Simulation summary

| Crystal | Symmetry | Case | Method | Remark | Result | lab value |
|---|---|---|---|---|---|---|
| AgCNS | R3m | - | HSE06 | - | formation energy 0.18 eV/atom | AgCNS (C2/c): formation enthalpy = 87.91 kJ/mol, or 0.2278 eV/atom |
| tetragonal Ti-Pd-Ni-Au compound TiPdNiAu | I-4m2 | - | r²SCAN | - | formation energy -0.46 eV/atom | - |
| MgB2GeN4 | I-42m | +2.4% uniaxial strain along [100] | PBEsol | - | energy relative to the unstrained cell 3.720 meV/atom; uniaxial stress, positive in tension 6.016 GPa | - |
| TaNbRu6 | P4/mmm | - | PBEsol | - | elastic constant C33 425.4 GPa; elastic constant C44 188.9 GPa; Poisson's ratio (Hill average) 0.295; longitudinal speed of sound in a polycrystal 6.196 km/s; transverse speed of sound in a polycrystal 3.342 km/s; elastic Debye temperature 457.6 K | - |
| Ag2GaBS4 | I-4 | - | r2SCAN+D3(BJ) | - | mean electron effective mass 0.22 m_e | - |
| γ-magnesium orthogermanate | - | [001] axis strained uniaxially by +1.5% | G0W0+BSE | - | refractive index at 589 nm with excitons 1.763 | unstrained Mg2GeO4 (Fd-3m): refractive index = 1.769 (powder, at 589 nm, grain immersion in white light) |
| tetragonal magnesium indium carbide (Mg6In2C) | P4/mmm | - | HSE06 | - | calculated band gap 0.00 eV | - |
| trigonal copper germanium telluride | P31m | - | PBEsol | - | volume 26.3 Å³/atom | - |
| rhombohedral ordered MgS0.8Te0.2 | R3m | - | HSE06 | - | calculated band gap 2.11 eV | - |
| VGeO4 | I-4 | -2% uniaxial strain along [001] | HISS | - | lowest optical phonon at the zone centre (negative if imaginary) 126.7 cm⁻¹ | - |
| orthorhombic tantala | Cmmm | - | r2SCAN+D3(BJ)-ATM | - | volume 13.8 Å³/atom | Ta2O5 (Pmmm): volume = 12.73 Å³/atom (diffraction) |
| cubic indium(III) nitride | - | under uniaxial strain of +2.4% in the [111] direction, other dimensions fixed | LDA | - | energy relative to the unstrained cell 6.567 meV/atom; uniaxial stress, positive in tension 6.026 GPa | - |
| Mo5Nb3 | P4/mmm | on the lattice of Ta5Nb3 | r²SCAN | - | mean distance to the nearest neighbour 2.829 Å; mean distance from the Mo site to its 8 nearest neighbours 2.848 Å | - |
| Ni2B | I4/mcm | -2% biaxial strain in the (001) plane | r²SCAN | - | density of states within about 0.2 eV of the Fermi level 0.530 states/eV per atom; energy relative to the unstrained cell 11.22 meV/atom; mean in-plane stress, positive in tension -10.97 GPa | - |
| Sn5Pb4Si | R3m | - | PBEsol | without LO-TO splitting | highest zone-center phonon frequency 300 cm-1 | - |
| orthorhombic barium disilicide | - | under biaxial strain of -1.6% in the (010) plane | evGW@r2SCAN | - | calculated band gap 1.46 eV | unstrained BaSi2 (Pnma): band gap = 1.3 eV |